Calculated properties

r²SCANh run on Ga4Au3LiS8 in Pmc2_1 finished: calculated band gap = 2.51 eV
r2SCAN run on CuCo4Nb3Ti2Ge4Si in I-4m2 finished: volume = 15.0 Å³ per atom
r²SCAN+rVV10 run on CsSb2I7 in Fmm2 finished: static dielectric constant = 17.6
r2SCAN run on IrSb in P6_3/mmc finished: volume = 19.5 Å³ per atom
r²SCANh run on Au2BeCdCs2Te4 in C222 finished: volume = 35.4 Å³ per atom
r2SCAN run on CdSnP2 in Pna21 finished: volume = 25.5 Å³ per atom
r²SCAN+rVV10 run on zirconium nitride in P6_3/mmc finished: volume = 12.0 Å³ per atom [lab value: ZrN (Fm-3m): volume 11.99 Å³/atom (diffraction)]
HSE06+D3 run on tin(II) tetrafluoroborate in I-4 finished: calculated band gap = 6.86 eV
r2SCAN run on ZrSc4N4 in I4/m finished: resistivity at 300 K of a square wire 8 nm wide in r2SCAN, with any correction for spin-orbit coupling = 47.7 μΩ cm, Drude lifetime of the electrons at 300 K in r2SCAN, with any correction for spin-orbit coupling = 16.3 fs, phonon-limited resistivity at 77 K by Ziman's formula = 1.32 μΩ cm, plasma energy in r2SCAN, with any correction for spin-orbit coupling = 3.33 eV, rise of the phonon-limited resistivity with temperature at 300 K in r2SCAN, with any correction for spin-orbit coupling = 0.485 % per K, ratio of the highest to the lowest resistivity by direction in r2SCAN, with any correction for spin-orbit coupling = 1.65
r2SCAN run on MoRuGe in F-43m, (331) surface finished: surface energy = 2.33 J/m²
r2SCAN run on AlGe2Si2As in P3m1, (01-11) surface (remark: may be polar) finished: surface energy = 1.28 J/m²
r2SCAN run on Y4Si3H4Br4F10 in C2/m finished: volume = 17.6 Å³ per atom